According to PBE, NaH₆SeO₆F [R3] has a mean atomic volume of 9.2 Å³/atom.

According to PBEsol, the strontium zirconium hafnium oxide Sr₃ZrHf₂O₉ [P4/mmm] (ε_biax = -0.75% in the (110) plane) has a mean atomic volume of 13.8 Å³/atom.

According to PBEsol, the hafnium silicide HfSi [Cmmm] has a mean atomic volume of 16.9 Å³/atom. In experiments on HfSi (Pnma), the volume is 16.97 Å³/atom (diffraction).

At the PBEsol level, rock-salt SnTe [Fm-3m] shows a mean atomic volume of 30.9 Å³/atom. Measurements on it find a volume of 31.55 Å³/atom (diffraction).

According to SevenNet-l3i5 (machine-learned potential), TiTaO4 [I41md] has a mean atomic volume of 11.5 Å³/atom.

According to r2SCAN, the tantalum niobium phosphide Ta₂Nb₃P₅ [Immm] has a mean atomic volume of 16.4 Å³/atom.

According to PET-OMat-S+D3(BJ) (machine-learned potential), Na₂HCl [R-3m] (ε_biax = +0.5% in the (10-10) plane) has a mean atomic volume of 17.9 Å³/atom.

According to PBEsol+D3(BJ), Si3N4 [P63/m] (at 20 GPa, started as P63/m) has a mean atomic volume of 9.6 Å³/atom. In experiments on Si3N4 (P63/m) at ambient pressure, the volume is 10.39 Å³/atom (150 K, diffraction).